1. Ba2SrSb2 in P-3m1: PET-OMat-S+D3(BJ) (machine-learned potential) (remark: without LO-TO splitting) ω_max(Γ) 119 cm^-1
2. δ-GaSe in P63mc, +2% uniaxial strain along [11-20]: rVV10 mean atomic volume 26.0 A^3/atom; vs measured: unstrained GaSe (P63mc): volume 24.41 Å³/atom (diffraction)
3. NbV3Ni2 in Fmm2: PET-OMat-S (machine-learned potential) G_Hill 61.79 GPa, aggregate Young's modulus Y (VRH) 166.7 GPa, Poisson's ratio (Hill) 0.349, speed of sound (longitudinal, polycrystalline) 6.019 km s⁻¹, shear sound speed (polycrystalline) 2.897 km s⁻¹, θ_D from elastic constants 405.7 K
4. MgNiTh2N4 in Pmm2, +1.5% shear strain between [001] and [100]: mTASK DOS within ~0.2 eV of E_F 0.155 states/eV per atom
5. Rh5InAl4 in P4/mmm: DFT-HSE06 formation energy per atom -1.22 eV per atom
6. Ba3Lu2S6 in I4/mmm: DFT-PBEsol calculated direct band gap 1.441 eV
7. V2CSn MAX phase: DFT-PBEsol room-temperature resistivity 24.3 μΩ·cm
8. Sc3Pt2Mg in P4/mmm: r2SCAN+SOC mean atomic volume 19.2 A^3/atom
9. Ti5Ga in Cmmm: PET-OMat-S (machine-learned potential) mean atomic volume 16.7 A^3/atom
10. Ge3C in P-3m1: PET-OMat-S (machine-learned potential) bulk modulus K 69 GPa
11. GaAl3N4 in C2/m, -0.5% biaxial strain in the (001) plane: DFT-PBEsol mean atomic volume 8.5 A^3/atom
12. Ca3N2 in P-3m1, +2.4% biaxial strain in the (10-10) plane: DFT-HSE06 calculated bandgap energy 2.48 eV; vs measured: unstrained Ca3N2 (α, anti-bixbyite, Ia-3): band gap 1.55 eV